First-principles data

crystal, symmetry, system, measured, theory, remark, result
C7GePb8, P3m1, -, -, r2SCAN+rVV10, -, D(E) averaged from about 0.4 eV below to about 0.4 eV above E_F 0.208 states/eV per atom
BiNaO6V2, P1, -, -, PBE+U, -, volume 11.8 A^3/atom
AlMn6Sn, P-6m2, -, -, GGA-PBE, not the ground state, volume 13.1 A^3/atom
CuAl4, Ccce, -, -, PET-OMat-S (machine-learned potential), -, volume 16.9 A^3/atom
rutile chromium(IV) oxide, P42/mnm, -, volume 9.50 Å³/atom (diffraction), SevenNet-0 (machine-learned potential), -, volume 10.0 A^3/atom
ordered MgSn0.5Si0.5N2, I-4, uniaxially strained by +1.6% along [001], -, DFT-LDA, -, electron effective mass 0.25 m_e
La2RuAlO6, P4/mmm, -, -, rSCAN, doubtful, net magnetization 0.10 μB per atom
Bi2FeO6Ru, R3, -4.5% (0001) biaxial strain, -, SevenNet-l3i5 (machine-learned potential), -, strain energy 31.60 meV/atom; average in-plane stress (tensile positive) -8.835 GPa
CdAg, Pm-3m, -, -, PBE+D3, without LO-TO splitting, ω_max(Γ) 117 1/cm
BiNa6Sb, P-6m2, -, -, PBE+D3(BJ), -, volume 28.8 A^3/atom
HfNiPd2Si4, Pm, -, -, PET-OMat-S (machine-learned potential), -, K_0 135 GPa
WO3 (tungstia), P4/nmm, -3% (110) biaxial strain, -, MACE-MPA-0 (machine-learned potential), doubtful: the result may have an error that comes from the set-up or the analysis; without LO-TO splitting, ω_max(Γ) 737 1/cm
CaMnN2, P63/mmc, alternating spin-up and spin-down (0001) planes, -, GGA-PBE, -, ρ 4.677 g/cm^3; avg. NN distance r_NN 2.146 Å
GeSiV, Fdd2, -, -, r²SCAN, -, longest Ge bond length in the first coordination shell 2.800 Å
α-SnO, P4/nmm, -, "formation enthalpy -1.48 eV/atom (single crystal, 298 K)", PBE+D3(BJ), -, E_form -1.37 eV atom⁻¹
AgNiSn2, P-3m1, -, -, r2SCAN+rVV10, -, D(E) averaged from about 0.2 eV below to about 0.2 eV above E_F 0.413 states/eV per atom; mean Fermi speed 7.993 10⁵ m/s